Computed values

formula  symmetry  system  method  remark  result  expt.
GeSi3  R3m  -  HSEsol  -  calculated smallest direct gap 1.772 eV  -
Hg2CuP  Cmcm  -  PBEsol  -  calculated band gap 0.0 eV  -
Co8SiGe3  P-6m2  7.5 GPa  r²SCAN  -  volume 11 Å³/atom  -
NaLiS2  P63/mmc  (0001) biaxial strain, ε∥ = +2.25%, ε⊥ = 0  PBE  -  mean electron effective mass 0.40 m_e  -
Sr2RuNbO6  P4/mmm  -  PBEsol  -  density of states within about 0.2 eV of the Fermi level 0.265 states/eV per atom; largest spin moment on one atom 0.781 μB  -
TiVGe2  Pmm2  strained +0.75% in shear between [001] and [010]  PBEsol  -  density of states within about 0.2 eV of the Fermi level 0.669 states/eV per atom; mean Fermi velocity 3.908 10⁵ m/s  -
AgSbSe2  P3m1  -  HSE06+D3(BJ)  -  calculated smallest direct gap 0.743 eV  -
Ta2CoNiSi2  R3m  -  PBEsol  -  formation energy -0.5 eV/atom  -
MgSnO2  I4mm  -  SevenNet-0+D3(BJ) (machine-learned potential)  -  formation energy -1.8 eV/atom  -
TaTiRu3Co3  P4mm  -  r²SCAN  -  density of states within about 0.2 eV of the Fermi level 1.106 states/eV per atom  -
ScCu2GaO4  P-3m1  (0001) in-plane biaxial strain of +1.5%  r²SCAN  -  energy relative to the unstrained cell 4.186 meV/atom; mean in-plane stress, positive in tension 3.694 GPa  -
PbCdSSe  P3m1  -  PBE  -  mean electron effective mass 0.23 m_e  -
Bi2RuFeO6  R3  (0001) in-plane biaxial strain of -1%  r²SCAN  -  spin polarisation near the Fermi level 3.70 %; largest spin moment on one atom 3.922 μB  -
Al2PAs  P3m1  -  PBEsol  -  lowest optical phonon at the zone centre (negative if imaginary) 82.38 cm⁻¹; mean electronic relative permittivity 8.957  -
GeSSe  -  2D form  PBEsol  doubtful  ionization energy 5.9 eV  -
wurtzite CuH  -  -  PBE  -  elastic constant C33 172.8 GPa; elastic constant C44 36.38 GPa; Poisson's ratio (Hill average) 0.361; longitudinal speed of sound in a polycrystal 4.875 km/s; transverse speed of sound in a polycrystal 2.271 km/s; elastic Debye temperature 381.2 K  -
LiMnAs  P4/nmm  (001) in-plane biaxial strain of +0.5%  rSCAN  -  largest spin moment on one atom 4.085 μB; energy relative to the unstrained cell 0.253 meV/atom; mean in-plane stress, positive in tension 0.545 GPa  LiMnAs (P4/nmm): ordered moment 3.72 μB (for Mn, at 1.6 K, by neutron diffraction, on a powder)
TaNb5N6  C2/m  +2% biaxial strain in the (001) plane, other dimensions held  PBEsol  doubtful  energy relative to the unstrained cell 20.43 meV/atom  -
SrAl2PbO6  P4/mmm  -  SCAN  -  density of states within about 0.2 eV of the Fermi level 0.535 states/eV per atom  -
Sc2AlN3  P-3m1  -  GW (G₀W₀@PBE)  -  calculated band gap 1.3 eV  -
BaPbSn2O6  Amm2  +0.5% biaxial strain in the (001) plane  r²SCAN  -  volume 14 Å³/atom  -
LaBiAl2O6  I-42m  under uniaxial strain of -0.5% in the [001] direction  LAK  doubtful  hole mass (harmonic mean over directions) 1.409 m_e  -
Ta2VC3  Immm  -  r²SCAN  -  density 11.80 g/cm³; mean distance to the nearest neighbour 2.170 Å; lattice constant a 3.100 Å; lattice constant b 4.390 Å; lattice constant c 9.284 Å; mean distance from the V site to its 6 nearest neighbours 2.174 Å  -
FeNbO4  Cmmm  +1% biaxial strain in the (001) plane  PBEsol  not the ground state  volume 11 Å³/atom  unstrained FeNbO4 (P2/c): volume 10.82 Å³/atom (diffraction)